Computed values

[PW91] fluorite-type AuIn2: computed band-gap energy = 0.00 eV; vs experimental value: band gap = 0 eV (a metal, no gap)
[DFT (PBEsol)] BaAlGeH [P3m1, no. 156], under uniaxial strain of -0.8% in the [0001] direction: computed minimum vertical band gap = 1.168 eV
[r2SCAN meta-GGA] Ti3Ta3Al2 [R32, no. 155] (remark: without LO-TO splitting): highest phonon wavenumber at q = 0 (without LO–TO splitting) = 308 cm^-1
[r2SCAN meta-GGA] rocksalt lanthanum monosulfide [Fm-3m, no. 225], external pressure of 0.5 GPa: electron-phonon coupling strength λ = 0.415, mean free path of electrons at 300 K = 6.676 nm
[DFT (PBEsol)] Li5Zr2 [R-3m, no. 166]: electrical resistivity at 300 K = 78.4 micro-ohm cm
[HSE06@PBE] InGaN2 [R3m, no. 160]: computed minimum vertical band gap = 1.207 eV; vs experimental value: In0.5Ga0.5N (alloy, wurtzite, P63mc): band gap = 1.75 eV (film, 295 K, optical absorption)
[DFT (PBEsol)] kotulskite (palladium monotelluride) [P63/mmc, no. 194]: electrical resistivity at 300 K = 22.0 micro-ohm cm; vs experimental value: resistivity = 61.7 μΩ cm (NiAs-type hexagonal, single crystal, 300 K, four-probe resistivity)
[DFT (PBEsol)] TaW3 [Pm-3m]: average volume per atom = 16.5 A^3/atom
[DFT (PBEsol)] rocksalt calcium sulphide: average volume per atom = 22.4 A^3/atom; vs experimental value: volume = 23.03 Å³/atom (diffraction)
[PET-OMAD-S (machine-learned potential)] rocksalt barium sulphide [Fm-3m, no. 225], under biaxial strain of +0.5% in the (001) plane: average volume per atom = 32.2 A^3/atom; vs experimental value: unstrained BaS (Fm-3m): volume = 32.58 Å³/atom (diffraction)
[revPBE] HfSiC2 [P3m1, no. 156], +1.6% biaxial strain in (0001), no Poisson relaxation: electron band mass = 0.38 m₀
[DFT (PBEsol)] rock-salt InN [Fm-3m]: lattice constant a = 4.650 angstrom, volumetric mass density = 8.511 g/cm^3, average nearest-neighbor distance ⟨dNN⟩ = 2.325 angstrom, average distance between In and its 6 nearest neighbours = 2.325 angstrom; vs experimental value: InN (wurtzite, P63mc): density = 6810 kg/m³ (300 K)
[r2SCAN meta-GGA] Al3NP2 [P3m1, no. 156], under biaxial strain of +0.8% in the (11-20) plane: strain energy = 1.445 meV per atom, ⟨σ∥⟩ (tension positive) = 1.749 GPa
[DFT-LDA] rocksalt tantalum monocarbide, external pressure of 5 GPa: electronic DOS in a window of about ±0.2 eV centered on the Fermi energy = 0.305 states/eV per atom, mean Fermi speed = 9.735 10⁵ m/s, GH = 244.2 GPa, Hill-averaged Young's modulus = 603.4 GPa, C11 = 853.1 GPa, C12 = 143.9 GPa; vs experimental value: TaC (B1, Fm-3m) at ambient pressure: shear modulus = 220 GPa (300 K), C11 = 595 GPa (single crystal, ultrasonics), C12 = 150 GPa (single crystal, neutron data); TaC (Fm-3m) at ambient pressure: Young's modulus = 560 GPa
[GW (G₀W₀@PBE)] MgO (magnesia): computed minimum vertical band gap = 7.205 eV; vs experimental value: band gap = 7.83 eV
[PET-OMAD-S (machine-learned potential)] rhombohedral germanium monotelluride, under biaxial strain of -1% in the (0001) plane: average volume per atom = 25.9 A^3/atom; vs experimental value: unstrained GeTe (Fm-3m): volume = 27.16 Å³/atom (diffraction)
[DFT (PBE)] IrRhAl2 [P4/mmm], 1 + 1 superlattice (remark: doubtful: it includes the strain energy of another functional's geometry): E_f = -0.94 eV atom⁻¹
[r2SCAN meta-GGA] AgAl3 [I4/mmm]: average volume per atom = 16.5 A^3/atom
[WC] Hf3ZrN4 [Pm-3m, no. 221] (remark: doubtful: it includes the strain energy of another functional's geometry): ZrN–HfN mixing energy (Fm-3m endmembers as reference) = 0.429 meV per atom
[DFT (PBEsol)] Ba2N (dibarium nitride) [R-3m, no. 166]: electronic DOS in a window of about ±0.2 eV centered on the Fermi energy = 0.667 states/eV per atom, mean Fermi speed = 2.785 10⁵ m/s
[DFT (PBEsol)] ScInN2 [R3m, no. 160], under biaxial strain of +1.6% in the (0001) plane: transverse sound velocity vt of the polycrystalline aggregate = 3.018 km s⁻¹, θD from the mean sound velocity = 408.2 K
[WC] rocksalt strontium selenide [Fm-3m, no. 225], under biaxial strain of -1.5% in the (001) plane: average volume per atom = 29.0 A^3/atom; vs experimental value: unstrained SrSe (Fm-3m): volume = 30.23 Å³/atom (diffraction)
[DFT (PBEsol)] YRh3Al [Pm-3m, no. 221]: volumetric mass density = 7.991 g/cm^3, average nearest-neighbor distance ⟨dNN⟩ = 2.410 angstrom, lattice constant a = 4.452 angstrom, average of the 6 shortest interatomic distances from the Al site = 2.226 angstrom
[PET-MAD-S 1.6 (machine-learned potential)] AuCuGe2 [P-3m1, no. 164]: GH = 31.37 GPa, Hill-averaged Young's modulus = 85.44 GPa, C11 = 134.0 GPa, C12 = 92.06 GPa, C13 = 66.93 GPa, C33 = 214.8 GPa